Calculated properties

As measured, B2Co3Ho (P6/mmm) has a saturation moment per atom of 1.627 μB (magnetization at 4.2 K up to 7 T). With DFT-PBEsol, we obtain for hexagonal B2Co3Ho [P6/mmm, no. 191] (remark: doubtful: the cells may be in different spin or electronic states, so their differences needn't come from the stated change) a magnetic moment per atom of 0.71 μB/atom. With DFT-PBEsol, we obtain for cubic Ba2FeLaO6 [Fm-3m, no. 225] (remark: not the ground state) a magnetic moment per atom of 0.30 μB/atom. With SCAN+rVV10, we obtain for tetragonal CoCu2HfSe4 [I-42m, no. 121] a magnetic moment per atom of 0.00 μB/atom. When unstrained Co2GeMn (L21, Fm-3m) is measured, the saturation moment per atom is 1.28 μB (spontaneous magnetisation at 4.2 or 5 K). With OFR2, we obtain for L21 Co2GeMn (under uniaxial strain of +0.8% in the [111] direction) a magnetic moment per atom of 1.25 μB/atom. Calculations on tetragonal AlCo4Ga5Ir2 [I4/mmm, no. 139] with HSE03 yield a magnetic moment per atom of 0.35 μB/atom. With SCAN+rVV10, we obtain for Fe5Ni [P4/mmm] (+3% uniaxial strain along [001], other dimensions held) (remark: not the ground state) a magnetic moment per atom of 2.43 μB/atom. Calculations on tetragonal Cr3Sb8W [P422, no. 89] ((110)-plane biaxial strain: -3.6%) with optB88-vdW yield a magnetic moment per atom of 0.64 μB/atom. Calculations on IrCoNi2Si2 [P4mm] with DFT (r2SCAN) yield a magnetic moment per atom of 0.26 μB/atom. With rVV10, we obtain for monoclinic MoS4Te [P2/m, no. 10] a magnetic moment per atom of 0.08 μB/atom. Calculations on cubic MnTe (manganese telluride) [F-43m, no. 216] with DFT (r2SCAN) yield a magnetic moment per atom of 2.50 μB/atom. Calculations on cubic F6In2MnZn [Fm-3m, no. 225] ((110)-plane biaxial strain: +2%) with r2SCAN+rVV10 yield a magnetic moment per atom of 0.50 μB/atom. With PBEsol+SOC, we obtain for tetragonal BaBi2Mn2 [I4/mmm, no. 139] a magnetic moment per atom of 0.00 μB/atom. With BEEF-vdW, we obtain for tetragonal Fe2PdPt [I-4m2, no. 119] a magnetic moment per atom of 1.68 μB/atom. With HISS, we obtain for hexagonal CoCu2 [P-62m, no. 189] a magnetic moment per atom of 0.67 μB/atom. With DFT-PBEsol, we obtain for monoclinic ordered MnS0.75Se0.25 [Cm, no. 8] (cell parameters taken from Cd4S3Se) a magnetic moment per atom of 2.50 μB/atom. Calculations on CsCl-type CoSi [Pm-3m] (-1.5% biaxial strain in the (001) plane) with DFT-PBEsol yield a magnetic moment per atom of 0.24 μB/atom.